crystal, space group, system, functional, remark, result, expt.
lithium niobate-type TiFeO₃, -, -, r2SCAN+rVV10, -, largest local spin magnetic moment μ_spin 3.750 μB, "TiFeO3 (ilmenite, R-3): ordered moment = 4 μB (for Fe)"
La1 Nd1 O3, P3m1, -, rSCAN, -, largest local spin magnetic moment μ_spin 2.648 μB, -
Cd2 Fe1 O5 Si1, P4/nmm, -, PBE+U, -, largest local spin magnetic moment μ_spin 3.740 μB, -
Co1 O6 Ti1 Y2, P2₁/c, -, DFT-r2SCAN, -, largest local spin magnetic moment μ_spin 2.560 μB, -
NiAs-type CrTe, P6₃/mmc, -, DFT-HSE06, not the ground state, largest local spin magnetic moment μ_spin 3.887 μB, "ordered moment = 2.45 μB (NiAs type, for Cr)"
Cu1 In10 Mn3, P6₃/mmc, -, DFT-PBE, -, largest local spin magnetic moment μ_spin 3.410 μB, -
Cr2 Ga2 K2 O7, P3̄m1, -, PBE+U, -, largest local spin magnetic moment μ_spin 2.910 μB, -
Li2 Mn1 Mo3 O8, P6₃mc, -, DFT-PBEsol, -, largest local spin magnetic moment μ_spin 4.417 μB, -
ordered Cd₀.₅Hg₀.₅MnS₂, P3m1, cell parameters taken from CdHgZn₂S₄, DFT-r2SCAN, -, largest local spin magnetic moment μ_spin 4.245 μB, -
Co1 Na5 O2 S1, P4/mmm, -1% isotropic strain within the (001) plane, PBE+U, -, largest local spin magnetic moment μ_spin 1.925 μB, -
Co1 O8 Sr1 V3, R3̄m, -, DFT-r2SCAN, -, largest local spin magnetic moment μ_spin 2.630 μB, -
GdAuIn, P-62m, +1.5% shear strain between [11-20] and [0001], DFT-PBE, -, largest local spin magnetic moment μ_spin 6.788 μB; E_strained − E_unstrained 0.850 meV per atom; shearing stress 0.757 GPa, -
V2S3Se, P3m1, on the lattice of Hf2S3Se, DFT-PBEsol, -, largest local spin magnetic moment μ_spin 1.058 μB, -
Br4 Co1 Cr3 S4, -, "2D slab, ε = +2.4% along the shortest lattice translation, zero transverse strain", PBE+U, -, largest local spin magnetic moment μ_spin 3.124 μB, -
Cu1 F6 Mn1 Sr1, P3̄1c, -, DFT-r2SCAN, -, largest local spin magnetic moment μ_spin 4.520 μB, -
Mg3FeTe4, P-4m2, +1.2% biaxial strain in the (110) plane, DFT (LDA), -, largest local spin magnetic moment μ_spin 2.710 μB; E_strained − E_unstrained 0.960 meV per atom; ⟨σ∥⟩ (tension positive) 0.413 GPa, -
ScBi2FeO6, R3, +2.25% biaxial strain in the (0001) plane, LAK, not the ground state, largest local spin magnetic moment μ_spin 4.127 μB, -
Eu2 Pb1 Zn5, Cmcm, -, PBE+U, -, largest local spin magnetic moment μ_spin 6.760 μB, -
MnI2, C2/m, -, DFT-HSE06, -, largest local spin magnetic moment μ_spin 4.511 μB, "MnI2 (CdI2 type, P-3m1): ordered moment = 4.6 μB (for Mn, helimagnetic phase)"
Li5V2F13, C2/m, -, PBE+U, -, largest local spin magnetic moment μ_spin 1.010 μB, -
Bi1 Mn1 Te3, C2/m, -, r2SCAN+rVV10, -, largest local spin magnetic moment μ_spin 3.484 μB, -
Cu2SnGeO6, R3, -, PBE+U, -, largest local spin magnetic moment μ_spin 0.638 μB, -
Fe2 Ni1 Rh1, P4/mmm, -, DFT-PBE, -, largest local spin magnetic moment μ_spin 3.159 μB, -
HfV3O8, Immm, -, DFT-HSE06, -, largest local spin magnetic moment μ_spin 0.848 μB, -
S1 Se1 V1, -, 2D slab, DFT-HSE06, -, largest local spin magnetic moment μ_spin 1.154 μB, -
Mn1 S1, Cmc2₁, -, DFT-PBEsol, -, largest local spin magnetic moment μ_spin 3.911 μB, "Mn1 S1 (α, Fm-3m): ordered moment = 5 μB (for Mn, 4.2 K)"
Sc2MnS4, Fd-3m, -0.8% uniaxial strain along [001], PW91, -, largest local spin magnetic moment μ_spin 4.486 μB, "unstrained Sc2MnS4 (cubic spinel, Fd-3m): ordered moment = 5.27 μB (single crystal, for Mn, 1.38 K, single-crystal neutron diffraction refinement)"
Pb2FeSnO6, P4/mmm, -, DFT-PBEsol, -, largest local spin magnetic moment μ_spin 2.773 μB, -
F7 Mn2 Na2, Imm2, -, DFT-r2SCAN, -, largest local spin magnetic moment μ_spin 4.430 μB, -
NiAs3O9, Cc, -, PBE+U, -, largest local spin magnetic moment μ_spin 2.200 μB, -
B4 Fe1 Y1, Pbam, -, DFT-PBE, -, largest local spin magnetic moment μ_spin 0.000 μB, -
ordered EuHf₀.₇₅Ti₀.₂₅O₃, P4/mmm, -, PBE+U, -, largest local spin magnetic moment μ_spin 6.740 μB, -